formula & space group & system & method & remark & result & experiment \\
\hline
Fe3Co2Ni & Cmmm & (100)-oriented surface, 7.6 Å film & MEAM (force field) & - & surface formation energy 2.23 J/m2 & - \\
TaNbAsP & Cm & - & r2SCAN+rVV10 & - & computed ε(lowest unoccupied) − ε(highest occupied) 0.000 eV & - \\
BaSrTi2O6 & Fm-3m & - & HSE06 & - & computed energy band gap 3.17 eV & Ba0.5Sr0.5TiO3 (alloy, Pm-3m): optical gap = 3.96 eV (film) \\
GeScInSe4 & I-4m2 & - & PBEsol & - & cell parameter a 5.484 Å; lattice parameter c 10.94 Å; density 5.534 g/cm^3; average nearest-neighbor distance 2.697 Å; mean Ge–neighbor distance (6 nearest neighbors) 2.726 Å & - \\
MgLaGa & P31m & neutral La-on-Ga antisite defect (next to 6 La and 3 Mg), 27-atom cell & PBEsol & - & DOS near E_F (about ±0.4 eV) 0.687 states/eV per atom & - \\
Ge3SnSi2N8 & Pm & - & PBE & - & computed energy band gap 2.23 eV & - \\
In2GaSb2As & Cm & (010) surface, 6.7 Å film & PBE & - & electron affinity (EA) 4.36 eV & - \\
rock-salt YBi & Fm-3m & neutral Y vacancy, 32-atom cell & PW91 & - & DOS near E_F (about ±0.4 eV) 0.293 states/eV per atom & - \\
CoPd & P-6m2 & (11-20)-oriented surface, 7.9 Å film & PBE & doubtful: it includes the strain energy of another functional's geometry & surface formation energy 1.92 J/m2 & - \\
ordered Sn0.5Si0.5 & - & (100)-oriented film, about 11 Å thick, with In for the outermost Si & PBE+rVV10L & - & vacuum work function 3.94 eV & - \\
CdV2O6 & C2/m & (010)-oriented surface, 3.6 Å film & SCAN & - & ionization energy 7.63 eV & - \\
t-ZrO2 & - & Ta on the Zr site, 25% Ta & LDA & doubtful: the moment doesn't fit the electron count, so bands are partly filled on this k-mesh & net spin magnetization integrated over the cell 0.782 μB; maximum atom-resolved spin moment 0.352 μB & - \\
TiS2 & P-3m1 & nanosheet, 1 layer & LDA & doubtful: it includes the strain energy of another functional's geometry & E_f -1.41 eV atom⁻¹ & - \\
Mg2CdO3 & C2/m & (100)-oriented surface, 6.6 Å film & PBEsol & - & surface formation energy 0.68 J/m2 & - \\
VFeCo2N & Pmmm & - & optB88-vdW & - & DOS near E_F (about ±0.4 eV) 1.124 states/eV per atom; electron spin polarization in an energy window around E_F -17.26 %; maximum atom-resolved spin moment 1.629 μB & - \\
Ge & - & neutral Ge vacancy, 32-atom cell & RPBE & - & computed ε(lowest unoccupied) − ε(highest occupied) 0.000 eV & - \\
ordered MoS0.5Se1.5 & P3m1 & In on the Mo site (next to 6 Se), under -0.75% of biaxial strain in the (0001) plane, 12.5% In & PW91 & doubtful & net spin magnetization integrated over the cell 0.298 μB; maximum atom-resolved spin moment 0.059 μB & - \\
SnZnSe2 & R3m & nanosheet, 1 layer & PBE+D3(BJ) & - & E_f -0.32 eV atom⁻¹ & - \\
Be2YN2Br & P-6m2 & - & PBE & without LO-TO splitting & ω_max(Γ) 597 cm-1 & - \\
PdTa2Se5 & Cmcm & - & PBE+D3(BJ) & - & average volume per atom 22.1 Å³/atom & - \\
rhombohedral LaOF & - & neutral interstitial Cu atom, 24-atom cell & r2SCAN & - & displacement d_max of the most displaced host atom 0.084 Å & - \\
Ga2Al3P3As2 & Imm2 & - & PBE & - & lowest optical-branch frequency at the BZ center (negative for an imaginary mode) 81.03 cm-1; relative permittivity ε_r (electronic contribution, averaged over directions) 9.789 & - \\
HfSnS4 & Imma & (110)-oriented surface, 7.7 Å film & r2SCAN & - & electron affinity (EA) 5.22 eV & - \\
In4Ga3P6As & Cm & Se on the P site (site 5 of 6), 1 in 12 & r2SCAN & - & cell parameter a 17.75 Å; lattice constant b 4.120 Å; lattice parameter c 9.962 Å; average distance from the dopant site to its 4 nearest neighbors 2.653 Å; volume change per atom 1.966 % & - \\
NiAs-type SnCu & - & (10-10)-oriented surface, 14.6 Å film & rev-vdW-DF2 & doubtful: it includes the strain energy of another functional's geometry & surface formation energy 0.94 J/m2 & - \\
InAlS3 & R3c & Sn substituting for In, 1 in 6 & PBE & - & cell parameter a 6.389 Å; lattice parameter c 17.04 Å; average distance from the dopant site to its 6 nearest neighbors 2.700 Å; volume change per atom 0.788 % & - \\
BiSeI & Pnma & - & r2SCAN & - & effective mass of electrons 0.33 m0 & - \\
ordered Mg0.25Zn0.75O & Amm2 & neutral vacancy on the Mg sublattice, 32-atom cell & PBEsol & doubtful: the moment doesn't fit the electron count, so bands are partly filled on this k-mesh & net spin magnetization integrated over the cell 1.763 μB; maximum atom-resolved spin moment 0.296 μB & - \\
InS & P63/mmc & sheet, 4 layers & r2SCAN+D3(BJ) & - & ionization energy 6.14 eV & - \\
rhombohedral perovskite LaGaO3 & - & (11-20)-oriented surface, 8.4 Å film & revPBE+D3(BJ) & doubtful: it includes the strain energy of another functional's geometry & surface formation energy 1.46 J/m2 & - \\
W2MoGe2Si4 & Imm2 & neutral vacancy on the Ge sublattice, 27-atom cell, from the pure elements & PBE & - & formation energy 2.00 eV & - \\
TlGaTe2 & I4/mcm & - & PBEsol & - & average volume per atom 29.3 Å³/atom & volume = 30.48 Å³/atom (diffraction) \\